Simulation summary

- Ag1 Ti1 (Pm-3m, #221): GGA-PBEsol incompressibility 125 GPa
- Ag3 Ni3 Sn2 (Amm2, #38): MACE-MPA-0 (machine-learned potential) incompressibility 99 GPa
- BeHg3Zn2Te6 (Cm): PET-MAD-S 1.6+D3(BJ) (machine-learned potential) incompressibility 46 GPa
- epsilon-iron: PET-OMat-S (machine-learned potential) incompressibility 206 GPa; vs experiment: Fe (α, Im-3m): bulk modulus 170 GPa
- cubic indium nitride: GFN1-xTB (tight binding) incompressibility 78 GPa; vs experiment: InN (wurtzite, P63mc): bulk modulus 126 GPa
- ScGaAlN3 (Imm2): MACE-MPA-0 (machine-learned potential) incompressibility 214 GPa
- Rb2Zr2O5 (P4/mmm): GGA-PBE incompressibility 83 GPa
- half-Heusler HfCoBi: GGA-PBEsol incompressibility 139 GPa
- Mo1 N2 Ti1 (R-3m, #166): SevenNet-0 (machine-learned potential) incompressibility 433 GPa
- ordered Sn0.375Si0.125Ge0.5 (P-43m, #215): GGA-PBE incompressibility 51 GPa
- indium(III) sulfide (In2S3) (R-3m, #166), at the lattice parameters of Sb2S3: SevenNet-l3i5+D3(BJ) (machine-learned potential) incompressibility 30 GPa; vs experiment: unstrained In2S3 (I41/amd): bulk modulus 57 GPa (powder, 300 K, synchrotron X-ray diffraction in a diamond anvil cell)
- ordered Ta0.5Nb0.5P (P-6, #174): PET-OMAD-S (machine-learned potential) incompressibility 144 GPa